DFT results

Formula; Symmetry; System; Theory; Remark; Result; observed
SnSi11; Cm; -; GFN1-xTB (tight binding); without LO-TO splitting; highest zone-center phonon frequency 470 cm-1; -
Ga7Cs; R-3m; -; GGA-PBEsol; -; volume 23.0 Å³/atom; volume 22.97 Å³/atom (diffraction)
ordered Al0.5In0.5N; Cmmm; in the ScInN2 lattice; GGA-PBEsol; doubtful; "mean electronic relative permittivity 9.242; long-wavelength refractive index (mean over directions) 3.040"; -
PtZnRb2Cl6; P-3m1; -; SevenNet-l3i5 (machine-learned potential); -; "shear modulus (Hill average) 4.56 GPa; Young's modulus (Hill average) 12.52 GPa; elastic constant C11 26.31 GPa; elastic constant C12 11.65 GPa; elastic constant C13 8.09 GPa; elastic constant C33 42.77 GPa"; -
Mg3ZnO4; Pmmm; -1% uniaxial strain along [100]; WC; -; "energy relative to the unstrained cell 0.855 meV/atom; uniaxial stress, positive in tension -3.010 GPa"; -
VSi; Amm2; +0.5% [001] uniaxial strain; MACE-MPA-0 (machine-learned potential); doubtful: it relaxed to a cell whose proportions differ from the given one's by over 8%; volume 13.0 Å³/atom; -
Ca2Si; P63/mmc; -; PBE+SOC; -; density of states within about 0.2 eV of the Fermi level 0.087 states/eV per atom; -
marcasite-type nickel diantimonide; -; (001) plane strained biaxially by +2.4%, remaining dimensions unchanged; GGA-PBE; -; "mean distance to the nearest neighbour 2.616 Å; shortest distance from Ni to its first shell of neighbours 2.616 Å; longest distance from Ni to its first shell of neighbours 2.629 Å"; -
BiSb; P63mc; -; PBE+D3(BJ); -; volume 40.4 Å³/atom; -
Ge2SiN4; Pm; -; PW91; -; computed smallest direct gap 3.213 eV; -
ScSbGa4Al2N8; I-4m2; -; PET-OMAD-S (machine-learned potential); -; volume 12.3 Å³/atom; -
ordered Mg0.75Cd0.25F2; Pmmm; -; GGA-PBEsol; without LO-TO splitting; highest zone-center phonon frequency 566 cm-1; -
tausonite (strontium titanium oxide); -; -; PW91; doubtful: it includes the strain energy of another functional's geometry; energy relative to the R3m structure 0.86 meV/atom; -
WMo2VS8; Pmm2; +3% biaxial strain in the (001) plane; GFN1-xTB (tight binding); -; volume 17.7 Å³/atom; -
TiLaO2S; P4/mmm; -; r²SCAN; -; density of states within about 0.2 eV of the Fermi level 0.373 states/eV per atom; -
hcp Fe; P63/mmc; +1.5% biaxial strain in the (0001) plane; GGA-PBE; without LO-TO splitting; highest zone-center phonon frequency 328 cm-1; -